DFT results

MgHfTiO5 (space group #12)
functional: DFT (PBEsol)
unit-cell edge length a: 10.00 Å
cell parameter along the b axis: 3.846 Å
cell parameter along the c axis: 10.15 Å

AlN (aluminum nitride), O_N center, under +0.75% of biaxial strain in the (0001) plane, 1 in 18
functional: DFT (PBEsol)
unit-cell edge length a: 3.138 Å
cell parameter along the c axis: 4.993 Å
average distance from the impurity site to the 4 nearest atoms: 1.954 Å
change in cell volume per atom: 0.677 %

Cu2InGaSe4 (space group I-4)
functional: DFT (PBEsol)
unit-cell edge length a: 5.663 Å
cell parameter along the c axis: 11.33 Å

Pt5InP (space group #123), Cd_In center, 1 in 4
functional: DFT (PBEsol)
unit-cell edge length a: 3.940 Å
cell parameter along the c axis: 6.997 Å
average distance from the impurity site to the 12 nearest atoms: 2.843 Å
change in cell volume per atom: -0.148 %

NaMnAs (space group #129)
functional: DFT (PBEsol)
unit-cell edge length a: 4.023 Å
cell parameter along the c axis: 7.034 Å
experimental value: a = 4.199 Å (powder, 14 K, neutron diffraction)

Cs4F2ICl (space group #83)
functional: DFT (PBEsol)
unit-cell edge length a: 8.323 Å
cell parameter along the c axis: 4.035 Å

NaBiS2 (sodium bismuth sulfide) (space group #166)
functional: DFT (PBEsol)
unit-cell edge length a: 4.013 Å
cell parameter along the c axis: 20.16 Å

HfTiO4 (hafnium titanate) (space group #13)
functional: DFT (PBE)
unit-cell edge length a: 5.510 Å
cell parameter along the b axis: 5.522 Å
cell parameter along the c axis: 5.810 Å
ρ_calc: 6.180 g/cc
mean nearest-neighbour (NN) spacing: 1.962 Å
conventional unit cell angle β: 118.1 °
experimental value: HfTiO4 (Pbcn): density 7.21 g/cm³

TiNbO4 (space group #119)
functional: DFT (PBEsol)
unit-cell edge length a: 3.898 Å
cell parameter along the c axis: 9.557 Å
ρ_calc: 4.683 g/cc
mean nearest-neighbour (NN) spacing: 1.986 Å
minimum interatomic distance: 1.985 Å

Hg2SSe (space group #156), under -3% of biaxial strain in the (0001) plane
functional: DFT (PBE)
unit-cell edge length a: 4.206 Å
cell parameter along the c axis: 7.283 Å

Zn8S7Se (space group #156), Li_Zn center (site 4 of 8), 12.5% Li
functional: DFT (PBE)
unit-cell edge length a: 3.850 Å
cell parameter along the c axis: 25.87 Å
average distance from the impurity site to the 4 nearest atoms: 2.461 Å
change in cell volume per atom: 0.587 %

KF (potassium fluoride) (space group #225)
functional: DFT (PBE)
unit-cell edge length a: 5.413 Å
ρ_calc: 2.433 g/cc
mean nearest-neighbour (NN) spacing: 2.707 Å
minimum interatomic distance: 2.707 Å
experimental value: a = 5.34 Å (298 K), density 2.48 g/cm³ (cubic, 298 K)

NbOI2 (niobium oxide diiodide) (space group #5)
functional: r²SCAN+D3(BJ)
unit-cell edge length a: 15.40 Å
cell parameter along the b axis: 3.903 Å
cell parameter along the c axis: 7.530 Å
conventional unit cell angle β: 105.4 °
experimental value: a = 15.18, b = 3.92, c = 7.52 Å (on the paper's own axes)

SnSi2CGe2 (space group #156)
functional: DFT (PBE)
unit-cell edge length a: 3.811 Å
cell parameter along the c axis: 19.23 Å

Li3Ag3Sn2 (space group #47), Zn_Ag center (site 1 of 3), 8.33% Zn
functional: DFT (PBEsol)
unit-cell edge length a: 4.093 Å
cell parameter along the b axis: 4.216 Å
cell parameter along the c axis: 8.045 Å
average distance from the impurity site to the 12 nearest atoms: 2.877 Å
change in cell volume per atom: -0.319 %

MnPtGa (space group #194), Ti_Mn center, 25% Ti
functional: DFT-LDA
unit-cell edge length a: 4.280 Å
cell parameter along the c axis: 5.262 Å
average distance from the impurity site to the 14 nearest atoms: 2.790 Å
change in cell volume per atom: 1.374 %